DFT results

Compound; Space group; Functional; Result; lab value
YNiSi₃; #65; HSE06; "lattice constant a 3.910 Å; lattice parameter b 20.917 Å; c 3.939 Å"; a = 3.93, b = 21.021, c = 3.96 Å (single crystal, single-crystal X-ray diffraction, on the paper's own axes)
MoI2; Cmce; optB86b-vdW; net magnetic moment μ 0.00 μB per atom; -
CsCl-type YIr; -; HSEsol; atomic volume 19.3 Å³/atom; volume = 19.65 Å³/atom (diffraction)
BaHo₂ZnO₅; #62; HSE06; atomic volume 13.6 Å³/atom; volume = 13.87 Å³/atom (diffraction)
InAs; -; optB88-vdW; E_form -0.23 eV per atom; formation enthalpy = -13.9 kcal/mol (298 K, hot-zone calorimetry)
vacancy-ordered double perovskite Cs₂TeI₆; -; r2SCAN-L; atomic volume 46.3 Å³/atom; -
Heusler alloy Ru₂TiGe; -; r2SCAN; cohesive energy 6.04 eV per atom; -
Ba₂EuSbO₆; #225; r2SCAN; net magnetic moment μ 0.60 μB per atom; -